compound & space group & system & experiment & method & remark & result \\
\hline
Sc5InN6 & C2/m & - & - & DFT (PBE) & - & m_e* 0.31 mₑ \\
IrMoO5 & Amm2 & (110) surface, 6.8 Å film & - & SCAN & - & calculated E_gap 0.00 eV \\
In4TeSeS2 & No. 8 & 2D form, layer number N = 1 & - & r2SCAN+D3(BJ) & - & ⟨d_NN⟩ 2.583 Å; geometric thickness (center to center of the outermost atoms) 5.610 Å; a 4.021 Å; b lattice parameter 6.915 Å \\
InGaAsBi & No. 160 & neutral As vacancy, supercell size: 28 atoms & - & DFT (PBEsol) & - & calculated energy gap between occupied and unoccupied states 0.000 eV \\
TaNb2W3C5 & No. 8 & - & - & DFT (r2SCAN) & - & ρ_calc 12.66 g/cm³; ⟨d_NN⟩ 2.120 Å; a 5.419 Å; b lattice parameter 9.405 Å; unit-cell parameter c 5.368 Å; interaxial angle β in the conventional cell 110.3 ° \\
CdFeO2 & R-3m & - & - & DFT (PBE) & - & spin polarisation near the Fermi level -94.04 %; largest single-site spin moment (m_max) 3.639 μB \\
Al2AsSb & Pmm2 & - & - & PET-OMat-S (machine-learned potential) & - & G_Hill 33.28 GPa; polycrystalline Young's modulus (Hill) 83.40 GPa; VRH Poisson's ratio 0.253; theoretical Vickers hardness (H_v, empirical model) 5.025 GPa; longitudinal wave velocity of the polycrystalline aggregate 5.084 km/s; transverse sound velocity v_t of the polycrystalline aggregate 2.923 km/s \\
ZnCdSSe & No. 6 & - & - & DFT (PBEsol) & doubtful: it includes the strain energy of another functional's geometry & mixing energy relative to Zn2SSe and Cd2SSe in the R3m structure 13.72 meV per atom \\
Ta2NbC3 & No. 164 & Mo at the Ta position, sublattice concentration 1/8 & - & DFT (PBEsol) & - & a 3.138 Å; unit-cell parameter c 7.683 Å; mean dopant–neighbour distance over the 6 closest atoms 2.221 Å; ΔV_atom/V_atom -0.563 % \\
In2GaAlP4 & No. 156 & Hg at the Al position, sublattice concentration 1/4 & undoped Al0.25Ga0.25In0.5P (alloy, F-43m): band gap = 2.25 eV (disordered alloy, at direct-indirect crossover composition) & DFT (LDA) & - & calculated largest E_g near the Fermi energy 0.467 eV; calculated energy gap between occupied and unoccupied states 0.000 eV \\
TiO2 & - & (001) film, about 9 Å thick & - & TPSS & - & electron affinity (EA) 3.87 eV \\
4H-zinc sulfide & - & neutral Zn vacancy (site 1 of 2), in-plane strain: -1.5% biaxial, plane: (0001), cell size: 32 atoms, μ_Zn at the Zn-rich limit & - & DFT (PBEsol) & doubtful & defect formation enthalpy ΔH_f 3.83 eV \\
α-vanadium pentoxide & No. 59 & - & a = 11.51, c = 4.37 Å (single crystal, on the paper's own axes), density = 3.32 g/cm³ (293 K) & r2SCAN+D3(BJ) & - & a 3.534 Å; b lattice parameter 11.54 Å; unit-cell parameter c 4.269 Å; ρ_calc 3.469 g/cm³; ⟨d_NN⟩ 1.685 Å; average interlayer distance d 4.269 Å \\
FeMn & No. 123 & - & - & PET-OMat-S (machine-learned potential) & - & average volume per atom 11.1 Å3/atom \\
TaRu2Al & No. 123 & - & - & MACE-MPA-0 (machine-learned potential) & without LO-TO splitting & maximum zone-center phonon frequency (no LO-TO splitting) 352 cm-1 \\
Li3In(100) & No. 139 & thickness t = 6.3 Å & - & PET-OMAD-S (machine-learned potential) & - & E_surf 0.60 J/m^2 \\
GeSiN2O & No. 8 & - & - & HSE06@PBE & - & calculated E_gap 5.15 eV \\
Zn2SeTe & P3m1 & (11-20) surface, 6.2 Å film & - & HSE06@PBE & - & ionization energy 6.15 eV \\
β-gallium nitride(110) & - & thickness t = 11.3 Å & - & PBEsol+D3(BJ) & doubtful: it includes the strain energy of another functional's geometry & E_surf 2.51 J/m^2 \\
InGaPAs & - & (11-20) film, about 8 Å thick (on the ordered crystal's own axes), with N for the outermost As & - & HSE06@PBE & - & calculated E_gap 1.68 eV \\
ordered PtSe0.25S1.75 & No. 156 & 2D form, layer number N = 1 & - & PET-OMat-S+D3(BJ) (machine-learned potential) & - & formation energy from the elements -0.33 eV per atom \\
SiO2 & P6322 & neutral Si vacancy, 36-atom cell & undoped SiO2 (amorphous, fused silica): band gap = 9.0 eV (298 K) & HSE06@PBE & - & calculated largest E_g near the Fermi energy 4.335 eV; calculated energy gap between occupied and unoccupied states 0.913 eV; net spin magnetic moment per cell 4 μB; largest single-site spin moment (m_max) 0.551 μB \\
Li & Im-3m & neutral Li vacancy, 32-atom cell & - & DFT (PBE) & - & electronic density of states near the Fermi level (within about 0.4 eV) 0.484 states/eV per atom \\
chalcopyrite MgSiN2 & I-42d & (110) surface, 6.5 Å film & bulk MgSiN2 (wurtzite-type superstructure, orthorhombic, Pna21): band gap = 5.6 eV (powder, X-ray absorption and emission spectroscopy) & PW91 & - & calculated E_gap 2.33 eV \\
NbSiC2 & No. 160 & P at the C position (3-fold site), sublattice concentration 1/14 & - & DFT (PBE) & - & electronic density of states near the Fermi level (within about 0.4 eV) 0.387 states/eV per atom \\
MoSi2C3(010) & No. 44 & thickness t = 4.8 Å & - & DFT (PBEsol) & - & E_surf 1.77 J/m^2 \\
fluorite-type niobium dihydride & No. 225 & neutral Nb vacancy, Nb-rich environment, 48 atoms per supercell & - & SevenNet-0 (machine-learned potential) & - & defect formation enthalpy ΔH_f 1.14 eV \\
MgCdZn2O4 & No. 6 & - & - & DFT (LDA) & - & formation energy from the elements -1.76 eV per atom \\
calcium metavanadate (CaV2O6) & No. 12 & - & a = 10.063, b = 3.674, c = 7.04 Å (powder, synchrotron X-ray diffraction, on the paper's own axes) & DFT (PBE) & - & a 10.81 Å; b lattice parameter 3.655 Å; unit-cell parameter c 7.247 Å; ρ_calc 2.808 g/cm³; ⟨d_NN⟩ 1.789 Å; interaxial angle β in the conventional cell 100.7 ° \\
InTe & P63/mmc & sheet, 2 layers & - & DFT (LDA) & - & ionization energy 5.29 eV \\
rock-salt LaSe & Fm-3m & (110) surface, 8.5 Å film & - & DFT (PBE) & - & electronic density of states near the Fermi level (within about 0.2 eV) 0.698 states/eV per atom \\
α-SnO & P4/nmm & sheet, 1 layer & SnO (P4/nmm): electron affinity = 3.8 eV (printed film about 4 nm thick, UPS) & PBE+D3(BJ) & - & electron affinity (EA) 2.37 eV \\